Computed values

Formula & Space group & Case & Theory & Remark & Result & experiment \\
\hline
SnSi3 & P-3m1 & -0.5% biaxial strain in the (10-10) plane & GFN1-xTB (tight binding) & without LO-TO splitting & top optical phonon 462 cm-1 & - \\
CaPbTi2O6 & P4/mmm & - & HSE06 hybrid DFT & - & calculated band gap 3.25 eV & - \\
Si3Ge3N8 & Cc & +5.4% shear strain between [001] and [010] & SevenNet-l3i5 (machine-learned potential) & - & energy relative to the unstrained cell 10.47 meV/atom; shear stress 5.325 GPa & - \\
VMn & Pm-3m & - & DFT-LDA & - & volume 11.1 Å³/atom & volume 12.19 Å³/atom (diffraction) \\
cobalt & Cmcm, No. 63 & - & MACE-MPA-0 (machine-learned potential) & - & volume 11.5 Å³/atom & Co (Fm-3m): volume 11.13 Å³/atom (diffraction) \\
wurtzite beryllium telluride & P63mc, No. 186 & - & DFT-LDA & - & bulk modulus 65 GPa & BeTe (zinc blende (B3), F-43m): bulk modulus 66.8 GPa (powder, 300 K) \\
TiTa6 & R-3, No. 148 & (0001)-plane biaxial strain: +0.75% & EAM (force field) & - & energy relative to the unstrained cell 1.878 meV/atom; mean in-plane stress, positive in tension 2.211 GPa & - \\
MnAlF5 & Cmcm, No. 63 & non-spin-polarized & DFT (PBEsol) & - & energy relative to the ferromagnetic start 3215 meV per Mn atom & - \\
ordered AlSe0.75S0.25 & P3m1, No. 156 & - & PBE+D3(BJ) & - & mean electron mass 0.48 m_e & - \\
B1 yttrium bismuthide & - & - & DFT (PBE) & - & density 7.796 g/cm³; mean distance to the nearest neighbour 3.166 Å; lattice constant a 6.331 Å; mean distance from the Bi site to its 6 nearest neighbours 3.166 Å & a = 6.261 Å \\
ZrCoP & P-62m, No. 189 & - & DFT (PBE) & - & lattice constant a 6.276 Å; lattice constant c 3.709 Å; density 7.134 g/cm³; mean distance to the nearest neighbour 2.470 Å & - \\
Ho3Co3Ga & Cmcm & - & DFT (PBE) & - & lattice constant a 4.053 Å; lattice constant b 9.959 Å; lattice constant c 12.81 Å & - \\
Sc4YAl2N7 & R3m, No. 160 & - & LAK & - & calculated band gap 0.70 eV & - \\
CaMn2PAs & P3m1, No. 156 & 2 GPa & r2SCAN+rVV10 & - & volume 19.7 Å³/atom & - \\
Sc2InAlO6 & R3, No. 146 & R3 atomic arrangement with 100% mixed pairs & DFT (PBE) & - & volume 11.4 Å³/atom & - \\
RhCo2 & P-3m1 & -1% biaxial strain in the (0001) plane & DFT (PBEsol) & - & lattice constant a 2.544 Å; lattice constant c 12.30 Å; density 10.64 g/cm³; mean distance to the nearest neighbour 2.459 Å; shortest distance from Co to its first shell of neighbours 2.416 Å; longest distance from Co to its first shell of neighbours 2.562 Å & - \\